DFT results

At the PBEsol level, Cd5O6Zn in Cm, no. 8 shows a volume of 14.5 Å³/atom.
According to PET-OMAD-S (machine-learned potential), Mg2SSe in P-4m2, no. 115 has a formation energy of -1.31 eV/atom.
According to PET-OMat-S (machine-learned potential), In4SSe3 in Pm-3m, no. 221 ([111] axis strained by +3%, remaining dimensions unchanged) has a lowest optical phonon at the zone centre (negative if imaginary) of -36.76 cm⁻¹.
At the PBE level, Bi2MnRb4 in C222_1, no. 20 shows a formation energy of -0.12 eV/atom.
At the SevenNet-0+D3(BJ) (machine-learned potential) level, wurtzite magnesium telluride ((0001)-plane biaxial strain: -3.6%, cell clamped out of plane) shows an energy relative to the unstrained cell of 24.49 meV/atom and a mean in-plane stress, positive in tension of -3.615 GPa.
According to PBEsol, Hg4PbSiP4 in Amm2 (remark: doubtful) has a density of states within about 0.2 eV of the Fermi level of 0.305 states/eV per atom.
According to PBEsol, cubic perovskite strontium titanium trioxide (at a pressure of 4 GPa) has a volume of 11.6 Å³/atom. In the lab, SrTiO3 (Pm-3m) at ambient pressure shows a volume of 11.91 Å³/atom (diffraction).
According to PET-MAD-S 1.6 (machine-learned potential), BeInN in P2_1/c, no. 14 has a bulk modulus of 68 GPa.